Computed values

Crystal, Symmetry, System, measured, Theory, Remark, Result
HfZr2TiSe8, I-42m, -, -, GGA-PBE, -, formation energy -1.02 eV per atom
Al2YLuO6, Imm2, lattice fixed to that of LaYAl2O6, -, HSE, -, calculated smallest direct gap 5.910 eV
glaserite-type NaK3Se2O8, P-3m1, -, -, GGA-PBEsol, -, elastic constant C33 70.04 GPa; elastic constant C44 14.63 GPa; Poisson's ratio (Hill average) 0.257; longitudinal speed of sound in a polycrystal 4.122 km/s; transverse speed of sound in a polycrystal 2.356 km/s; elastic Debye temperature 310.0 K
wurtzite indium nitride, P6_3mc, -, "band gap 0.7 eV (wurtzite, 298 K, approximate)", PBE0, -, calculated band gap 1.45 eV
zinc sulfide, P6_3mc, biaxially strained by -1.6% in the (0001) plane, "unstrained ZnS (16-layer polytype, P63mc): volume 19.78 Å³/atom (diffraction)", r²SCAN, -, volume 19.1 Å³ per atom
tetragonal lead titanate, -, "+2% biaxial strain in (001), no Poisson relaxation", -, GGA-PBE, -, calculated smallest direct gap 2.968 eV
barium zinc oxysulfide, Cmcm, -, -, LDA, -, calculated smallest direct gap 2.488 eV
anatase-type SnO2, I41/amd, -, "SnO2 (tetragonal, P42/mnm): band gap 3.6 eV", revPBE, -, calculated smallest direct gap 1.676 eV
sulfohalite (Na6S2O8FCl), -, -, -, SevenNet-l3i5 (machine-learned potential), -, formation energy -1.94 eV per atom
CrSi, F-43m, -, -, GGA-PBE, -, net magnetic moment 1.01 μB per atom
ReNbS2Se2, P3m1, -, -, LDA, -, volume 18.5 Å³ per atom
HfTe2, -, sheet, -, r²SCAN, -, calculated band gap 0.00 eV
silica, C222_1, biaxially strained by -4.5% in the (100) plane, -, r²SCAN, doubtful, hole mass (harmonic mean over directions) 2.207 m_e
Sn7Ir5, I4mm, "uniaxial [001] strain of +3%, laterally clamped", -, PW91, -, calculated band gap 0.00 eV
Fe4NiCo3, Im-3m, -, -, BLYP, -, net magnetic moment 2.07 μB per atom
VSnSe4, -, sheet, -, GGA-PBE, doubtful, net magnetic moment 0.13 μB per atom
ZrCo2Si2, I4/mmm, -, -, r²SCAN, -, density of states within about 0.2 eV of the Fermi level 0.437 states/eV per atom
cubic perovskite barium germanate, -, -, -, HSE, -, calculated band gap 0.36 eV
cubic perovskite lanthanum scandate, -, lattice fixed to that of LaTiO3, unstrained LaScO3 (Pnma): band gap 6.0 eV (onset of optical conductivity), GGA-PBE, -, calculated band gap 2.82 eV
LiKH2S2, P-4m2, at 12 gigapascals, -, GGA-PBEsol, -, mean electron effective mass 0.30 electron masses
NiFe, P-6m2, -, "NiFe (alloy, Fm-3m): ordered moment 2.6 μB (for Fe, neutron diffuse scattering)", LDA, -, density of states within about 0.2 eV of the Fermi level 1.031 states/eV per atom; mean Fermi velocity 3.026 10⁵ m/s; spin polarisation near the Fermi level -32.87 %; largest spin moment on one atom 2.258 μB
ZnCd2BeSe4, Pmm2, -, -, LDA, -, hole mass (harmonic mean over directions) 0.213 m_e
GeBi2Sb2Se7, P3m1, biaxially strained by -1% in the (0001) plane, -, rVV10, -, volume 27.9 Å³ per atom
GaIn3Sb4, P-43m, -, -, GGA-PBEsol, doubtful; without LO-TO splitting, highest zone-center phonon frequency 188 cm⁻¹
aluminum vanadate, P-42_1m, -, -, r²SCAN, -, calculated band gap 1.19 eV
Zn3HgSe4, P3m1, -, -, GGA-PBE, -, elastic constant C33 103.0 GPa; elastic constant C44 18.11 GPa; Poisson's ratio (Hill average) 0.318; longitudinal speed of sound in a polycrystal 3.700 km/s; transverse speed of sound in a polycrystal 1.911 km/s; elastic Debye temperature 217.0 K
cesium silver bismuth chloride, P4/mmm, -, -, GGA-PBEsol, -, density 4.204 g/cm³; mean distance to the nearest neighbour 2.830 Å; lattice constant a 5.350 Å; lattice constant c 10.97 Å; mean distance from the Ag site to its 6 nearest neighbours 2.724 Å
TiZrBa2O6, P4/mmm, biaxially strained by -1.5% in the (110) plane, -, GGA-PBE, -, "energy relative to the unstrained cell 6.885 meV/atom; mean in-plane stress, positive in tension -5.177 GPa"
NbTaLiNaO6, C2, uniaxially strained by -1.5% along [001], -, GGA-PBE, -, volume 13.2 Å³ per atom
H2PbFe2As2O10, C2/m, treated as non-magnetic, H2PbFe2As2O10 (C2/m): volume 11.50 Å³/atom (diffraction), GGA-PBE, -, volume 11.3 Å³ per atom
alpha-lithium aluminum hexahydride, -, -, -, HSE06@PBE, -, calculated band gap 4.65 eV
tin ditelluride, Fd-3m, biaxially strained by -1.5% in the (001) plane, -, PBE+D3(BJ), -, volume 31.3 Å³ per atom